B2NP (#160), +1.6% [0001] uniaxial strain / rev-vdW-DF2 / strain energy 3.972 meV per atom / applied uniaxial stress (σ > 0 for tension) 8.854 GPa
Hf2Nb3N5 (P-6m2) / DFT-LDA / density 10.83 g/cm3 / ⟨dNN⟩ 2.212 Å / lattice parameter a 2.962 Å / unit-cell edge length c 14.24 Å / average Hf-site bond length (6 nearest neighbors) 2.249 Å
HgZnSe2 (#160) / rev-vdW-DF2 / ΔEf -0.4 eV per atom
cubic BaMoO3 / DFT (PBEsol) / density of states within about 0.2 eV of the Fermi energy 0.392 states/eV per atom
NbO2 (I41/amd), +1% uniaxial strain along [110], other dimensions held / DFT (r2SCAN) / density of states within about 0.2 eV of the Fermi energy 0.248 states/eV per atom / strain energy 1.464 meV per atom / applied uniaxial stress (σ > 0 for tension) 4.319 GPa
RhCo (P3m1), +2.4% biaxial strain in the (0001) plane, other dimensions held / rSCAN / density of states within about 0.2 eV of the Fermi energy 1.104 states/eV per atom / ⟨vF⟩ 3.251 10⁵ m/s / electron spin polarization in an energy window around EF -26.02 % / max. atomic spin moment ms 2.078 μB
Rb2ScAgCl6 (#123), +3% [110] uniaxial strain / DFT (PBEsol) / atomic volume 28 Å³ per atom
LiSbTe2 (#227) / SCAN / harmonic mean of the directional hole effective masses 0.406 mₑ
Ge2PBr, sheet, +1.2% uniaxial strain along a shortest lattice vector / DFT-LDA / conduction band minimum below the vacuum level 4.8 eV
SnO (Pmn21), +1.2% biaxial strain in the (010) plane / HSE06@PBE / calculated minimum direct band gap 2.853 eV [lab value: unstrained SnO (P4/nmm): smallest direct gap = 2.27 eV]
Cd2Zn3S3Se2 (#160) / DFT (PBEsol) / ΔEf -0.7 eV per atom
Hg2SSe (P3m1) / MACE-MPA-0 (machine-learned potential) / lowest optical phonon frequency at Γ (imaginary shown as negative) 23.62 cm-1
InAlP2 (#115), (001) biaxial strain, ε = +0.8% / PW91 / strain energy 0.972 meV per atom / average in-plane stress (tensile positive) 0.807 GPa
GeSi2 (#164), +1.2% [1-100] uniaxial strain / DFT (PBE) / harmonic mean of the directional hole effective masses 0.168 mₑ
Ge9Si (I-4m2), +3.6% shear strain between [001] and [100] / PBE+D3 / lowest optical phonon frequency at Γ (imaginary shown as negative) 60.51 cm-1
HfRh3 (#221), (001) biaxial strain, ε = -2.4% / AM05 / atomic volume 14 Å³ per atom [lab value: unstrained HfRh3 (Pm-3m): volume = 14.96 Å³/atom (diffraction)]
GeSi5 (#119) / GFN1-xTB (tight binding) / lowest optical phonon frequency at Γ (imaginary shown as negative) 96.33 cm-1
Lu2CdS4 thiospinel / DFT (PBE) / lattice parameter a 11.11 Å / density 5.717 g/cm3 / ⟨dNN⟩ 2.606 Å [lab value: a = 11 Å (spinel), density = 5.91 g/cm³ (spinel, calculated from lattice parameters)]
MgCdCr3O8 (#186) / PBE+U / ΔEf -2.1 eV per atom
Ge3CO8 (#5) / MACE-MPA-0 (machine-learned potential) / atomic volume 13 Å³ per atom
V2SeS (#187) / DFT (PBE) (remark: not the ground state) / ΔEf -0.6 eV per atom
VNbO4 (Cmmm), +1.2% biaxial strain in the (001) plane / DFT (PBEsol) / magnetic moment per atom 0.3 Bohr magnetons per atom
Zr3GeO8 (#121), +0.5% [100] uniaxial strain / SevenNet-l3i5+D3(BJ) (machine-learned potential) / atomic volume 11 Å³ per atom [lab value: unstrained Zr3GeO8 (I-42m): volume = 10.91 Å³/atom (diffraction)]
InGaAl2O6 (#146), ordering with R3 symmetry, 75% of pairs unlike / DFT (PBEsol) / atomic volume 10 Å³ per atom